First-principles data

## wurtzite CdSe [P63mc], +1.5% uniaxial strain along [11-20]
LDA results
remark: without LO-TO splitting
highest zone-center phonon frequency: 192 cm⁻¹

## tetragonal perovskite potassium niobate, ε_[110] = -0.75%, uniaxial
r²SCAN results
remark: doubtful
mean electron effective mass: 0.44 electron masses

## N₃Sc₂Y [#63], ε_[010] = -2.25%, uniaxial
LDA results
hole mass (harmonic mean over directions): 0.338 m_e

## scandium phosphide [#186], in the InP lattice
HSE06 results
calculated band gap: 2.59 eV
expt.: unstrained ScP (Fm-3m): band gap = 1.1 eV

## nickel niobate [#2]
PET-OMat-S (machine-learned potential) results
remark: without LO-TO splitting
highest zone-center phonon frequency: 938 cm⁻¹
expt.: NiNb2O6 (columbite, orthorhombic, Pbcn): highest zone-centre phonon = 882 cm⁻¹ (powder, 300 K, micro-Raman)

## ZrNb5N6 [R32], +4.5% biaxial strain in the (10-10) plane
optB88-vdW results
remark: doubtful: the average over energy may be far from the value at the Fermi level itself, and can even change the other way
density of states within about 0.4 eV of the Fermi level: 0.295 states/eV per atom

## CGe₄Si₅ [#44], +1.5% (001) biaxial strain
MACE-MPA-0 (machine-learned potential) results
remark: without LO-TO splitting
highest zone-center phonon frequency: 503 cm⁻¹

## Ba3VO5 [I4/mcm]
SevenNet-l3i5 (machine-learned potential) results
volume: 18.3 Å³ per atom